Computed values

Formula, Symmetry, System, experimental value, Method, Volume [Å³ per atom]
monoclinic GaBAl4N6, Cm, -, -, vdW-DF3-opt2, 9.9
fcc Pd, -, -, volume = 14.71 Å³/atom (diffraction), WC, 14.7
tetragonal ordered Hf1.5Ti0.5Pd, P4mm, -, -, HSE12s, 18.7
tetragonal intermetallic CaLaRu2Sn2, P4mm, -, -, r2SCAN+SOC, 24.5
wurtzite CdSe, -, at a pressure of 2 GPa, CdSe (P63mc) at ambient pressure: volume = 28.05 Å³/atom (diffraction), PBEsol, 27.2
beta-PbO2, -, -, volume = 13.88 Å³/atom (diffraction), PET-MAD-S 1.6+D3(BJ) (machine-learned potential), 14.0
Zr2MoPd, P4/mmm, -, -, LDA, 17.5
SnBr3, C2/m, -, -, r2SCAN+D3(BJ), 39.8
tetragonal potassium beryllium oxide (K2BeO2), I4/mmm, -, -, PBEsol+D3(BJ), 17.1
tetragonal zinc indium tin nitride (ZnIn2SnN4), I-4, -, -, mBEEF, 14.7
AuInPd, F-43m, -, -, OFR2, 20.4
hexagonal scandium selenide (ScSe), P63/mmc, -, ScSe (Fm-3m): volume = 20.09 Å³/atom (diffraction), PBEsol, 19.9
Nb2W3Cr4, P-3m1, -, -, HSE12s, 14.2
Pd2Ag3, R-3m, -, -, r2SCAN, 16.2
tetragonal intermetallic Pt2Cu5Ni, I4/mmm, -, -, HSEsol, 12.2
rhombohedral ordered Mg0.5Hg0.5O, R-3m, at a pressure of 8 GPa, -, HSE06, 12.5
Sn, C2/m, -, Sn (I41/amd): volume = 27.05 Å³/atom (diffraction), r2SCAN, 36.8
TiTaP, Pmmn, -, -, PBEsol, 15.4
RbTlO2, R3m, -, -, PET-OMAD-S (machine-learned potential), 16.7
L10 VIr, -, -, volume = 14.00 Å³/atom (diffraction), optB88-vdW, 13.9
InGa5BP7, R3m, -, -, PBEsol, 19.6
tetragonal sodium scandium oxide (NaScO2), I-42d, -, NaScO2 (R-3m): volume = 11.77 Å³/atom (diffraction), optB88-vdW, 15.3
monoclinic calcium selenide (CaSe3), Pc, -, -, MS-PBEl, 27.3
cubic Cu3AsSe4, P-43m, at a pressure of 0.5 GPa, -, PBEsol, 20.9
tetragonal Na2SeI4, I4/mmm, -, -, optB88-vdW, 37.3
Rb2RuO2Cl4, I4/mmm, -, -, r2SCAN, 25.9
hexagonal YSH, P63/mmc, -, -, PET-OMat-S (machine-learned potential), 15.2
SeOF2, P1, -, SeOF2 (Pca21): volume = 16.44 Å³/atom (diffraction), rVV10, 16.8
tetragonal yttrium scandium indium nitride (YSc2InN4), I4/mmm, under uniaxial strain of +2% in the [110] direction, -, r2SCAN, 12.8
orthorhombic intermetallic CaAg2, Imma, (010) in-plane biaxial strain of -1.5%, unstrained CaAg2 (Imma): volume = 23.05 Å³/atom (diffraction), HSE06, 23.5
cubic barium yttrium gold oxide (Ba2YAuO6), Fm-3m, -, -, optPBE-vdW, 15.2
rhombohedral zinc indium aluminum sulfide (Zn3InAlS6), R3m, -, -, r2SCAN+D3(BJ), 20.0